At the r²SCAN+rVV10 level, In3TeSe3 (R-3) shows an exfoliation energy of 17.9 meV/Å² and an exfoliation energy without the dispersion term of 4.8 meV/Å².

According to r²SCAN+rVV10, the (010) surface of Te7O6F30 (P-1) has a surface energy of 0.1 J/m².

At the DFT-r2SCAN level, a (100)-oriented RbNb3Mo2O14 surface (Imm2) shows a surface energy of 0.6 J/m².

According to r²SCAN+rVV10, a (101)-oriented Cs3MgCl5 surface (I4/mcm) has a surface energy of 0.2 J/m².

At the DFT-r2SCAN level, a (11-1)-oriented LiSrCaMg2AlN4 surface (C2/m) shows a surface energy of 0.9 J/m².

At the r²SCAN+rVV10 level, H at an interstitial site in Na2LuBiTe4 (P2/m) shows a binding energy of one added H atom of -1.67 eV, a volume that one added H atom takes up of 13.3 Å³ and a change of the cell's net moment with one H atom added of 1 μB.

At the DFT-r2SCAN level, Sc2SbTe (R-3m) shows a formation energy of -1.2 eV per atom.

According to DFT-r2SCAN, Pt2NiGa (Fmmm) has a net magnetic moment of 0.2 μB per atom.

According to DFT-r2SCAN, La2EuO2 (I4/mmm) has a largest atomic moment of 7.44 μB, a magnetisation of 0.00 T, a size of the spin polarisation at Fermi level of 0.00 % and a lead of parallel spins over the best other order of -8.3 meV per magnetic atom.

Measurements on Nd2O3 (P-3m1) find a formation enthalpy of -3.748 eV/atom (powder, 298 K, solution calorimetry). At the DFT-r2SCAN level, Nd2O3 (Pnma) (non-spin-polarized) shows a formation energy of -3.6 eV per atom.

At the DFT-r2SCAN level, the (110) surface of Zr4CN (I41md) shows a surface energy of 2.5 J/m².

According to DFT-r2SCAN, H at an interstitial site in c-BN has a binding energy of one added H atom of -5.24 eV, a volume that one added H atom takes up of 5.3 Å³ and a change of the cell's net moment with one H atom added of 1 μB.

At the revTPSS level, HfPbB (P-3m1) shows a volume of 18 Å³ per atom.

According to DFT-r2SCAN, Ca6Cu5AgBiP5 (P-62m) has a net magnetic moment of 0.0 μB per atom.

According to DFT-HSE06, Al2Cr3O12 (Pbcn) has a computed band gap of 3.8 eV.

According to DFT-r2SCAN, LiCu3AlSbO6 (C2) (element: Cu) has a mean screening shift of Cu 2p3/2 of 1.04 eV.

According to DFT-r2SCAN, a (102)-oriented Y9Co8Ga2Al5 surface (Pm) has a surface energy of 1.1 J/m².

At the r²SCAN+D4 level, WTe2 (R3m) shows a net magnetic moment of 0.0 μB per atom.

According to r²SCAN+U+rVV10, CuCo3Si4O10Cl3 (Cm) has a formation energy of -2.1 eV per atom.

At the DFT-r2SCAN level, Lu2NiSb2 (R3m) shows a formation energy of -1.0 eV per atom.

At the DFT-r2SCAN level, ReAg63Al8 (I4/mmm) shows a net magnetic moment of 0.0 μB per atom.

According to r²SCAN+rVV10, FeTiTe (F-43m) has a formation energy of -0.4 eV per atom.

At the DFT-r2SCAN level, Ag8Mn7PoF48 (P1) shows a volume of 13 Å³ per atom.

At the DFT-HSE06 level, MgSnO3 (Ibca) (remark: or more) shows a least vertical distance from the electrons' band to the next, near its edge, in HSE06 of 3 eV.